DFT results

At the PBEsol level, Sc4CNS2 (P2/m, #10) shows a density of states within about 0.4 eV of the Fermi energy of 0.242 states/eV per atom. According to SOGGA, Pt3IrSc2 (R-3m, #166) has a density of states within about 0.4 eV of the Fermi energy of 0.881 states/eV per atom. At the HISS level, a substitutional Hg impurity at the Au site (Hg_{Au}) in Ga3AuLa3Ge2 (P31m, #157) (1 out of 6) shows a density of states within about 0.4 eV of the Fermi energy of 0.354 states/eV per atom. According to optPBE-vdW, a neutral C vacancy (site 1 of 4) in Zr3Ta5C8 (C2/m) (48-atom cell) has a density of states within about 0.4 eV of the Fermi energy of 0.266 states/eV per atom. According to HSE06, a neutral native Na interstitial (Na_{i}) in Ti5NaSe8 (C2/m, #12) (simulation box of 28 atoms) has a density of states within about 0.4 eV of the Fermi energy of 0.398 states/eV per atom. At the PBEsol level, Rh4VMg3 (P4/mmm, #123) shows a density of states within about 0.4 eV of the Fermi energy of 0.723 states/eV per atom, a spin polarisation near the Fermi level of 10.38 % and a largest local magnetic moment (spin contribution) of 0.273 Bohr magnetons. At the rVV10+SOC level, La2MgSi2 (P4/mbm, #127) shows a density of states within about 0.4 eV of the Fermi energy of 0.437 states/eV per atom. According to vdW-DF-cx, Nb5B2P (I4/mcm, #140) has a density of states within about 0.4 eV of the Fermi energy of 0.295 states/eV per atom. At the PBEsol level, a substitutional Re impurity at the Cu site (Re_{Cu}) (site 1 of 2) in famatinite (Cu3SbS4) (1 out of 12) shows a density of states within about 0.4 eV of the Fermi energy of 0.371 states/eV per atom. At the HSE06 level, Al3SrSi (I4mm, #107) shows a density of states within about 0.4 eV of the Fermi energy of 0.329 states/eV per atom. According to LDA, a substitutional Se impurity at the Te site (Se_{Te}) (site 2 of 2) in La8Ge3AsTe4 (R-3m, #166) (1 out of 8) has a density of states within about 0.4 eV of the Fermi energy of 0.271 states/eV per atom. At the optB88-vdW level, Mo2TiWSe8 (Cm, #8) shows a density of states within about 0.4 eV of the Fermi energy of 0.360 states/eV per atom. According to r2SCAN+rVV10, FePbO3 (R-3) has a density of states within about 0.4 eV of the Fermi energy of 0.290 states/eV per atom, a spin polarisation near the Fermi level of 85.78 % and a largest local magnetic moment (spin contribution) of 3.401 Bohr magnetons. Experimentally, FePbO3 (charge-ordered orthorhombic perovskite superstructure, Cmcm) has an ordered moment of 3.8 μB (for Fe, 2 K, neutron powder diffraction). According to r2SCAN-L, a substitutional Cs impurity at the Ba site (Cs_{Ba}) in AuSrBa2 (P4/mmm, #123) (1 out of 16) has a density of states within about 0.4 eV of the Fermi energy of 1.073 states/eV per atom. According to BEEF-vdW, a substitutional Ag impurity at the Ru site (Ag_{Ru}) (site 2 of 3) in Al7Rh2Ru5 (P2/m, #10) (1 out of 10) has a density of states within about 0.4 eV of the Fermi energy of 0.526 states/eV per atom. At the LDA level, ZnAl5S8 (F-43m) (remark: doubtful) shows a density of states within about 0.4 eV of the Fermi energy of 0.158 states/eV per atom.